DFT results

trigonal CN2Zr3 (P-3m1)
functional: RPBE
remark: doubtful: it includes the strain energy of another functional's geometry
formation energy per atom: -1.37 eV/atom

InGa2Al2As5 (Cm)
functional: DFT-LDA
electron effective mass: 0.05 mₑ

BiSbSe3, sheet
functional: GGA-PBE
VBM depth below vacuum: 5.51 eV

GeHf3O8 (P-4m2)
functional: GGA-PBEsol
formation energy per atom: -2.91 eV/atom

Mo, Ta_Mo center, Ta doping level: 12.5%
functional: r²SCAN
remark: doubtful: differences from other cells or methods may come from unequal k-meshes, smearings or other settings
density of electronic states g(E) within roughly 0.4 eV on either side of the Fermi level: 0.507 states/eV per atom

trigonal AlInN4Sc2 (11-20) (P3m1), 5.2 Å thick
functional: GGA-PBE
avg. NN distance rNN: 1.980 angstrom
separation of the film's two opposite outermost atomic planes: 3.651 angstrom
minimum interatomic distance: 1.810 angstrom

Pd, (111) surface slab, thickness ≈ 13 Å
functional: GGA-PBEsol
density of electronic states g(E) within roughly 0.2 eV on either side of the Fermi level: 2.194 states/eV per atom

TaWN2 (Imm2), (100) surface, 8.7 Å film
functional: optB88-vdW
density of electronic states g(E) within roughly 0.2 eV on either side of the Fermi level: 0.342 states/eV per atom

monoclinic AlGaIn2N4 (Cm)
functional: GGA-PBEsol
atomic volume: 13.1 Å³/atom

HfZrC2 (R-3m), neutral C vacancy, 28-atom cell
functional: WC
density of electronic states g(E) within roughly 0.4 eV on either side of the Fermi level: 0.200 states/eV per atom

trigonal Bi2Te (P-3m1), Sb_Bi center (site 3 of 4), 1 out of 24
functional: r²SCAN+rVV10
remark: doubtful
density of electronic states g(E) within roughly 0.4 eV on either side of the Fermi level: 0.496 states/eV per atom

trigonal GeSi (P3m1)
functional: HSE
computed largest eigenvalue gap in the neighborhood of the Fermi level: 1.225 eV
computed occupied-unoccupied gap: 1.225 eV
experimental value: Si0.5Ge0.5 (alloy, amorphous): optical gap = 1.43 eV (film, hydrogenated a-Si,Ge:H, about 50 at.% Ge, magnetron sputtered, Tauc plot)

monoclinic Co2FeNi2 (1 0 0) (C2/m), 7.1 Å thick
functional: MACE-MPA-0 (machine-learned potential)
γ_surf: 2.38 J/m²

rhombohedral Bi2MgO6Ti (11-20) (R-3), 5.6 Å thick
functional: GGA-PBEsol
VBM depth below vacuum: 5.31 eV

WC-type NNb (11-20), 4.4 Å thick
functional: GGA-PBE
workfunction: 3.81 eV
experimental value: NNb (phase not stated): work function = 3.92 eV

FeCoNiAl (P4mm), (110) surface, 8.1 Å film
functional: GGA-PBEsol
avg. NN distance rNN: 2.389 angstrom
separation of the film's two opposite outermost atomic planes: 6.427 angstrom
minimum interatomic distance: 2.299 angstrom

monoclinic GeN2OTi (Cm)
functional: HSEsol
computed largest eigenvalue gap in the neighborhood of the Fermi level: 3.457 eV
computed occupied-unoccupied gap: 3.457 eV

rock-salt CdS (Fm-3m), (001) surface, 10.8 Å film
functional: GGA-PBE
electron affinity: 4.74 eV
experimental value: CdS (P63mc): electron affinity = 4.5 eV

orthorhombic N2NbTa (Pmm2), neutral V_Ta center, simulation box of 32 atoms
functional: AM05
density of electronic states g(E) within roughly 0.4 eV on either side of the Fermi level: 0.236 states/eV per atom

orthorhombic HfSi8Ti7 (Fmmm), neutral V_Si center (site 2 of 2), 32-atom supercell, referenced to the pure elements
functional: SCAN
remark: doubtful: it includes the strain energy of another functional's geometry
defect formation energy: 1.92 eV

monoclinic SSeW (Cm)
functional: PET-OMat-S+D3(BJ) (machine-learned potential)
formation energy per atom: -0.75 eV/atom

tetragonal O4TiZr (I-4m2)
functional: GGA-PBE
highest Γ-point phonon frequency of the simulation cell: 809.3 cm^-1

monoclinic AsS2Sb2 (1 1 0) (C2/m), 14.7 Å thick
functional: r²SCAN
electron affinity: 4.79 eV

tetragonal Mo2Zr (I41/amd), neutral Zr_Mo center, -0.8% biaxial strain in the (001) plane, 24-atom supercell
functional: GGA-PBEsol
mean outward displacement of first-shell atoms from the defect site: 0.046 angstrom
max. displacement of host atoms: 0.055 angstrom

rhombohedral Pb3SSe4Sn2 (11-20) (R3m), 4.2 Å thick
functional: MACE-MPA-0 (machine-learned potential)
γ_surf: 0.13 J/m²

Sb2Se3 (Pnma), sheet, 2 layers
functional: DFT-LDA
VBM depth below vacuum: 5.12 eV
experimental value: Sb2Se3 (orthorhombic, Pbnm setting, Pnma): ionisation energy = 5.13 eV ((100) face, XPS valence band edge and secondary electron cut-off)

tetragonal GeS4Si (I-4), Ga_Si center, 1 out of 5
functional: GGA-PBE
net μ_spin per cell: 0.976 μ_B
maximum spin magnetic moment on a single atom: 0.082 μ_B

trigonal O3ScY (11-20) (P3m1), 7.1 Å thick
functional: GGA-PBE
VBM depth below vacuum: 4.51 eV

rhombohedral Hf2S6Zr (R-3), 2D form, layer count 1
functional: DFT-LDA
electron effective mass: 0.40 mₑ

1T-Se2Ti, neutral Li_i center, simulation box of 27 atoms
functional: PBE+D3(BJ)
density of electronic states g(E) within roughly 0.4 eV on either side of the Fermi level: 0.350 states/eV per atom

monoclinic Al5Ni (0 0 1) (P2/m), 12.9 Å thick
functional: GGA-PBEsol
remark: doubtful: the cells may differ in a second way, such as a distortion that only some of them made, so their differences needn't come from the stated change
workfunction: 4.11 eV

hexagonal Cl3La
functional: GGA-PBEsol
a-axis lattice constant: 7.437 angstrom
lattice parameter c: 4.316 angstrom
density ρ: 3.941 g/cc
avg. NN distance rNN: 2.917 angstrom
Cl–neighbour distance averaged over the 3 closest atoms: 2.923 angstrom
experimental value: a = 7.478, c = 4.375 Å, density = 3.842 g/cm³ (hexagonal, 293 K)